Simulation summary

## CaCd in R-3m
PET-OMAD-S (machine-learned potential) results
volume: 27 Å³ per atom

## AuKF4 in I4/mcm, No. 140
PET-OMAD-S (machine-learned potential) results
elastic constant C44: 11.53 GPa
Poisson's ratio (Hill average): 0.310
longitudinal speed of sound in a polycrystal: 2.657 km/s
transverse speed of sound in a polycrystal: 1.395 km/s
elastic Debye temperature: 179.8 K

## hcp Re, at p = 8 GPa
PBEsol results
volume: 14 Å³ per atom
experiment: Re (P63/mmc) at ambient pressure: volume 14.71 Å³/atom (diffraction)

## Al3CuCo in P3m1, No. 156
PBE results
density of states within about 0.2 eV of the Fermi level: 0.281 states/eV per atom

## BN in P-6m2, -3% biaxial strain in the (0001) plane
rev-vdW-DF2 results
remark: doubtful
lattice constant c: 6.511 Å
experiment: unstrained BN (α, hexagonal, P-6m2): a = 2.504, c = 6.661 Å

## Mo3W5 in R32, No. 155
PBEsol results
formation energy: 0.1 eV per atom

## BeTiSi in P63/mmc
LDA results
lowest optical phonon at the zone centre (negative if imaginary): 251.9 cm⁻¹

## rock salt ScP
PBEsol results
remark: without LO-TO splitting
highest zone-center phonon: 323 cm⁻¹